First-principles data

| compound | space group | system | theory | remark | result | lab value |
|---|---|---|---|---|---|---|
| cubic AsO3Pb | Fm-3m, #225 | at 2 GPa | MACE-MPA-0 (machine-learned potential) | - | lowest zone-centre optic mode frequency (negative when imaginary) -155.1 cm⁻¹ | - |
| tetragonal CdCu2Te4Ti | I-42m, #121 | under uniaxial strain of -0.5% in the [110] direction | PBEsol | doubtful: the gap is so narrow that the bands may be inverted | CBM effective mass 0.71 m₀ | - |
| NiO | R-3m | - | AM05 | - | VRH shear modulus G 74.77 GPa; Hill-averaged Young's modulus 201.9 GPa; C11 327.6 GPa; C12 171.1 GPa; C13 187.7 GPa; C33 273.9 GPa | shear modulus 90.5 GPa (trigonal, single crystal, 296 K, Hill average from single-crystal constants, ultrasonic pulse), Young's modulus 231.9 GPa (single crystal, 298 K, Voigt-Reuss-Hill average of measured pseudocubic elastic constants) |
| CrB | Cmcm | -1% uniaxial strain along [010] | PBEsol | - | calculated band gap Eg 0.0 eV | unstrained CrB (orthorhombic, Bf type, Cmcm): band gap 0 eV (metallic, no gap) |
| cubic AlBiO3 | - | at 6 GPa | PBEsol | - | unit-cell parameter a 3.720 Å; density 9.163 g/cm^3; mean nearest-neighbor separation 2.014 Å; shortest Bi nearest-neighbour distance 2.630 Å; maximum distance from Bi to its first-shell neighbors 2.630 Å; volume change -2.719 % | AlBiO3 (perovskite, R3c) at ambient pressure: density 8.201 g/cm³ (from unit-cell volume) |
| trigonal CGe2Si3 | P3m1, #156 | (0001)-plane biaxial strain: +2% | MACE-MPA-0 (machine-learned potential) | - | volume per atom 18 Å^3/atom | - |
| orthorhombic O2PbSn | Cmc21, #36 | - | HSE06 | - | calculated lowest direct band-gap energy E_dir 2.420 eV | - |
| MoS2 | - | 2D sheet | PBEsol | - | CBM effective mass 0.46 m₀ | - |
| orthorhombic AlAs3Ga2 | Imm2, #44 | (001)-plane biaxial strain: -0.8% | GFN1-xTB (tight binding) | without LO-TO splitting | highest Γ-point phonon frequency 331 cm⁻¹ | - |
| BaSb2Te4 | - | 2D sheet | rVV10 | - | VBM depth below vacuum 5.5 eV | - |
| ZrTiO4 | Cmmm | - | PBEsol | - | volume per atom 12 Å^3/atom | - |
| MnPtAgGa | F-43m | - | r²SCAN+rVV10 | doubtful: it includes the strain energy of another functional's geometry | formation enthalpy -0.4 eV/atom | - |
| 3C-CSi | - | (001)-plane biaxial strain: -1% | PBE+D3 | - | volume per atom 10 Å^3/atom | unstrained CSi (F-43m): volume 10.35 Å³/atom (diffraction) |
| HfGe3O8 | Immm | - | r2SCAN | - | hole eff. mass (directional harmonic avg.) 1.588 m₀ | - |
| orthorhombic Ge2HfTi | Amm2, #38 | - | PBEsol | - | electronic density of states near the Fermi level (within about 0.2 eV) 0.448 states/eV per atom; mean carrier speed at the Fermi energy 4.079 10⁵ m/s | - |
| trigonal S2SeTeZn4 | P3m1, #156 | - | Stillinger-Weber (force field) | - | VRH shear modulus G 37.16 GPa; Hill-averaged Young's modulus 98.61 GPa; C11 165.0 GPa; C12 82.11 GPa; C13 60.38 GPa; C33 131.1 GPa | - |
| O5V2 | - | 2D sheet, both in-plane lattice constants changed by -0.75% | PBE | doubtful: the result may have an error that comes from the set-up or the analysis | maximum distance from V to its first-shell neighbors 1.861 Å | - |
| rhombohedral InO3Sc | R3c, #161 | - | PBE | - | formation enthalpy -2.5 eV/atom | - |
| orthorhombic Ga2InSb3 | Imm2, #44 | at 1 GPa | PBEsol | - | bulk modulus 53 GPa | - |
| tetragonal GeO4Zr | I-4m2, #119 | - | PBE | - | C33 241.7 GPa; C44 41.91 GPa; Poisson's ratio (Hill) 0.352; longitudinal sound speed in the polycrystalline material 6.959 km s⁻¹; transverse elastic wave velocity in the polycrystal 3.322 km s⁻¹; elastic Debye temperature θD 475.1 K | - |
| hexagonal AgCZr2 | P63/mmc, #194 | - | PBEsol | - | volume per atom 17 Å^3/atom | - |
| hexagonal InS | P-6m2, #187 | ε_biax = +3% in the (0001) plane, all other strains zero | B3PW91 | - | calculated lowest direct band-gap energy E_dir 1.409 eV | unstrained InS (orthorhombic, Pnnm): smallest direct gap 2.58 eV (single crystal, 10 K, optical absorption) |
| trigonal Hf2Nb | P-3m1, #164 | at 4 GPa | PBEsol | - | electronic density of states near the Fermi level (within about 0.2 eV) 0.968 states/eV per atom | - |
| zinc-blende CdS | - | under uniaxial strain of +2% in the [111] direction | PBE | - | lowest zone-centre optic mode frequency (negative when imaginary) 212.6 cm⁻¹ | - |
| NiCoO2 | R-3m | on the lattice of PtCoO2 | PBEsol | - | mean carrier speed at the Fermi energy 1.525 10⁵ m/s | - |
| rock-salt PbSe | Fm-3m, #225 | - | r²SCAN+rVV10 | - | VRH shear modulus G 31.23 GPa; Hill-averaged Young's modulus 79.06 GPa; C11 142.9 GPa; C12 12.85 GPa; C44 18.19 GPa | shear modulus 26.2 GPa (isotropic average of measured elastic constants), Young's modulus 64.8 GPa, C11 124 GPa (cubic), C12 19.8 GPa (rock salt, 195.8 K), C44 15.9 GPa (300 K) |
| SiGe | P3m1 | +3% biaxial strain in the (11-20) plane, other dimensions held | Tersoff (force field) | - | total energy per atom referenced to zero strain 23.72 meV per atom; mean biaxial stress (tension positive) 5.572 GPa | - |
| tetragonal B4Ni15Y5 | P4/mmm, #123 | - | PBE | - | formation enthalpy -0.4 eV/atom | - |
| Ti4Ir5Ni | P4/mmm | - | PBE | - | formation enthalpy -0.7 eV/atom | - |
| orthorhombic FeKO4Sn | Pnma, #62 | - | r2SCAN | - | highest spin magnetic moment among all atomic sites 4.010 μ_B | - |
| tetragonal BaTe2 | I4/mcm, #140 | - | PBE | - | CBM effective mass 0.34 m₀ | - |
| hexagonal CoSe | P63/mmc, #194 | under uniaxial strain of +0.5% in the [0001] direction | CHGNet 0.3.0 (machine-learned potential) | doubtful: it relaxed to a cell whose proportions differ from the given one's by over 8% | total energy per atom referenced to zero strain 0.175 meV per atom; longitudinal stress in uniaxial tension (+) or compression (−) 0.794 GPa | - |